First-principles data

| formula | space group | system | experiment | method | remark | result |
|---|---|---|---|---|---|---|
| HfNbO4 | P-4m2 | at a pressure of 15 GPa | - | DFT-PBEsol | - | change in volume -6.152 % |
| chalcopyrite ZnSnSb2 | - | at a pressure of 2 GPa | ZnSnSb2 (I-42d) at ambient pressure: a = 6.284, c = 12.556 Å (295 K, powder XRD); ZnSnSb2 (chalcopyrite, I-42d) at ambient pressure: density 5.752 g/cm³ (X-ray) | DFT (r2SCAN) | - | lattice constant a 6.231 Å; lattice constant c 12.51 Å; density 5.848 g/cm³; mean distance to the nearest neighbour 2.656 Å; shortest distance from Zn to its first shell of neighbours 2.608 Å; longest distance from Zn to its first shell of neighbours 2.608 Å |
| α-GeSe | Pnma | -2.4% biaxial strain in the (100) plane | - | rev-vdW-DF2 | - | energy relative to the unstrained cell 9.404 meV/atom; mean in-plane stress, positive in tension -2.759 GPa |
| WMo2ReSe8 | Pmm2 | - | - | PBE+D3(BJ) | - | longest distance from W to its first shell of neighbours 2.529 Å |
| SrPbSn2O6 | I-42m | uniaxial strain ∥ [001]: +1% | - | RPBE | - | computed smallest direct gap 1.617 eV |
| Hf2NbO6 | P-3m1 | -1.2% uniaxial strain along [0001] | - | DFT-PBE | - | energy relative to the unstrained cell 0.897 meV/atom; uniaxial stress, positive in tension -1.929 GPa |
| TiNbAlC | P-3m1 | uniaxial strain ∥ [1-100]: -1.2% | - | DFT (LDA) | - | volume 14 Å³/atom |
| Hf3ZrMo8 | R3m | +1.6% biaxial strain in the (0001) plane | - | PET-OMAD-S (machine-learned potential) | - | volume 18 Å³/atom |
| CdSnO2 | P4mm | on the lattice of MgSnO2 | - | rev-vdW-DF2 | - | hole mass (harmonic mean over directions) 1.374 m_e |
| PbNbO3 | Pm-3m | - | - | DFT-PBE | - | density 8.483 g/cm³; mean distance to the nearest neighbour 2.211 Å; lattice constant a 4.084 Å; mean distance from the Pb site to its 12 nearest neighbours 2.888 Å |
| GaSbP2 | P-4m2 | - | - | MACE-MPA-0 (machine-learned potential) | without LO-TO splitting | top optical phonon 262 cm-1 |
| CdPbO2 | - | freestanding sheet, ε_biax = -2% in plane | - | DFT-PBEsol | - | mean electron mass 0.80 m_e |
| Na2MnP2O7 | Imma | - | - | PBE+U | - | lattice constant a 8.335 Å; lattice constant b 13.82 Å; lattice constant c 6.604 Å |
| Sr2HfPbO6 | Fm-3m | at a pressure of 3 GPa | - | optB88-vdW | - | hole mass (harmonic mean over directions) 1.270 m_e |
| LaYGa2O6 | P4/mmm | at a pressure of 2 GPa | - | DFT-PBEsol | - | change in volume -0.979 % |
| MgPbO2 | P4/nmm | - | - | DFT (r2SCAN) | - | mean electron mass 0.42 m_e |
| NiFe | C2/m | uniaxial strain ∥ [010]: +1.5% | unstrained NiFe (alloy, Fm-3m): ordered moment 2.6 μB (for Fe, neutron diffuse scattering) | DFT-PBE | - | density of states within about 0.2 eV of the Fermi level 0.939 states/eV per atom; mean Fermi velocity 2.725 10⁵ m/s; spin polarisation near the Fermi level -64.67 %; largest spin moment on one atom 2.641 μB; energy relative to the unstrained cell 1.848 meV/atom; uniaxial stress, positive in tension 3.420 GPa |
| ordered Ta1.5Nb0.5O5 | Pmm2 | (100) plane strained biaxially by +1% | - | PET-OMAD-S (machine-learned potential) | - | volume 13 Å³/atom |
| CsCl-type RbBr | Pm-3m | uniaxial strain ∥ [110]: +0.75% | - | SevenNet-l3i5+D3(BJ) (machine-learned potential) | - | energy relative to the unstrained cell 0.122 meV/atom; uniaxial stress, positive in tension 0.147 GPa |
| Sc3InAlN5 | I4mm | - | - | DFT-PBEsol | - | energy of formation -1.4 eV/atom |
| Co3Ir | Pmm2 | - | - | LAK | doubtful: it includes the strain energy of another functional's geometry | energy of formation 0.0 eV/atom |
| ordered WGe0.25Si1.75 | Amm2 | at a pressure of 4 GPa | - | DFT-PBEsol | - | volume 13 Å³/atom |
| LiAuSb | P4_222 | - | - | LDA (VWN) | - | density of states within about 0.4 eV of the Fermi level 0.407 states/eV per atom |
| WSSe | - | freestanding sheet, uniaxial ε = +1.5% along the shortest lattice translation | - | DFT (r2SCAN) | doubtful | electron affinity 3.4 eV |